Simulation summary

Experiment gives SrTiO3 (Pm-3m) an electron mass of 1.5 mₑ (a cyclotron mass, at a low temperature, by quantum oscillations, on electron-doped single crystals). At the r2SCAN level, cubic strontium titanate (space group Pm-3m, #221) (keeping the BaTiO3 lattice) shows a CBM effective mass of 0.64 m_e. At the PBEsol level, CaZrO3 (calcium zirconate) (space group P4mm, #99) (keeping the PbZrO3 lattice) shows a mean NN distance of 2.107 Å and a mean Ca-site bond distance (CN = 4) of 2.419 Å. According to revPBE, FeTe2 (iron ditelluride) (space group P63/mmc, #194) has a net magnetic moment μ of 0.59 μB per atom. According to r2SCAN, Ga3AlB2N6 (space group Cm) has a V/N of 9.3 A^3/atom. At the PBE level, SiGe (space group R-3m, #166) (+1% biaxial strain parallel to (10-10)) shows a V/N of 22.4 A^3/atom. According to MACE-MPA-0 (machine-learned potential), GdHgCd (space group P63/mmc, #194) has a bulk modulus of 56 GPa. At the PBE level, TaNbVN3 (space group P-6m2, #187) (ordered, space group P-6m2, 0% unlike pairs) shows a V/N of 10.2 A^3/atom. According to PBE, CoPdSi2 (space group P21, #4) has a V/N of 12.6 A^3/atom. At the SevenNet-l3i5+D3(BJ) (machine-learned potential) level, W3MoSe6Te2 (space group Pm, #6) (-2.4% biaxial strain parallel to (001)) shows an energy difference ΔE with respect to the unstrained lattice of 14.41 meV/atom and an average in-plane stress (tensile positive) of -4.660 GPa. In the lab, unstrained Ti (P63/mmc) shows a volume of 17.64 Å³/atom (diffraction). According to PET-MAD-S 1.6 (machine-learned potential), alpha-Ti (space group P63/mmc) (+2.4% biaxial strain in the (0001) plane) has a V/N of 18.0 A^3/atom. Experimentally, unstrained SiC (3C (zinc blende), F-43m) has a highest zone-centre phonon of 797.5 cm⁻¹ (292 K, FTIR reflectance). At the Vashishta (force field) level, wurtzite silicon carbide (+0.75% biaxial strain parallel to (0001)) (remark: without LO-TO splitting) shows a highest-frequency Γ mode without LO–TO splitting of 1001 cm^-1. According to PET-MAD-S 1.6 (machine-learned potential), Ag2InSn (space group Cmmm, #65) (+2% biaxial strain parallel to (010)) has a V/N of 21.3 A^3/atom.